Simulation summary

As measured, Cu4SrAs2 (R-3m) has a volume of 17.08 Å³/atom (diffraction). r²SCAN predicts that Cu4SrAs2 in R-3m, No. 166 has an average volume per atom of 16.9 Å^3/atom.
LDA predicts that As3Sb in Pm, No. 6 has an average volume per atom of 22.9 Å^3/atom.
PET-OMAD-S+D3(BJ) (machine-learned potential) predicts that ZrPCl in P3m1 (-1.2% biaxial strain in the (0001) plane) has an average volume per atom of 21.1 Å^3/atom.
As measured, unstrained NbPO5 (P4/n) has a volume of 11.97 Å³/atom (298 K, diffraction). GGA-PBE predicts that NbPO5 in P4/nmm, No. 129 (-2% equibiaxial strain in (001)) has an average volume per atom of 12.5 Å^3/atom.